First-principles data

crystal; symmetry; system; functional; remark; mean atomic volume [Å3/atom]; expt.
oP10-FeB4; -; at 10 GPa; PBEsol; -; 7; FeB4 (Pnnm) at ambient pressure: volume = 7.28 Å³/atom (diffraction)
Ni2NBr; P3m1; -; PET-OMat-S (machine-learned potential); -; 14; -
NbTaO5; I4mm; -; PBE; -; 19; -
LaIr5; P6/mmm; -; PBEsol; -; 18; volume = 17.63 Å³/atom (diffraction)
PtAgCuAl; Pmmm; +2% biaxial strain in the (001) plane; PET-MAD-S 1.6 (machine-learned potential); -; 15; -
cubic SrSnO3; Pm-3m; -; PBEsol; -; 13; SrSnO3 (Pnma): volume = 13.13 Å³/atom (diffraction)
Mo2W2S5Te3; Cm; -; PET-OMat-S+D3(BJ) (machine-learned potential); -; 21; -
MoWO6; P4mm; +3% uniaxial strain along [100]; PBE; -; 14; -
SnTiW2S8; P-6m2; -; GFN1-xTB (tight binding); doubtful: it relaxed to a cell whose proportions differ from the given one's by over 8%; 17; -
GeSc2SeTe3; Imm2; at 1 GPa; r2SCAN; -; 27; -
Ti2CN; R-3m; at 7.5 GPa; PET-OMat-S (machine-learned potential); -; 10; -
Co4GeSi3; R3; -; GFN1-xTB (tight binding); -; 12; -
Sn3VS7Se; P3m1; -; rev-vdW-DF2; -; 22; -
B2 TiRu; Pm-3m; -; r2SCAN; -; 14; volume = 14.47 Å³/atom (diffraction)
GaIn6As7; R3m; +0.5% biaxial strain in the (0001) plane; PET-MAD-S 1.6 (machine-learned potential); -; 28; -
W4TaGeSi9; I4mm; +0.5% biaxial strain in the (001) plane; PET-OMAD-S (machine-learned potential); -; 14; -
AlGa3As3Sb; P3m1; -1.2% biaxial strain in the (10-10) plane; PET-OMat-S (machine-learned potential); -; 25; -
L12 Pt3Ni; Pm-3m; -; PBE; not the ground state; 15; -
rutile SnO2; -; +0.75% biaxial strain in the (110) plane; r2SCAN; -; 12; unstrained SnO2 (P42/mnm): volume = 11.91 Å³/atom (diffraction)
WMoS6; P4/mmm; -; LDA; -; 25; -
Mg5ZnTe6; P31m; -; PET-OMAD-S (machine-learned potential); -; 32; -
CaK2C2O6; R-3m; -1.5% biaxial strain in the (0001) plane; SCAN; -; 13; unstrained CaK2C2O6 (R-3m): volume = 13.80 Å³/atom (diffraction)
Bi2RuFeO6; R3; -3% uniaxial strain along [0001]; SevenNet-l3i5 (machine-learned potential); -; 13; -
GaAlSe2Te; R3m; -; PBE+D3(BJ); -; 23; -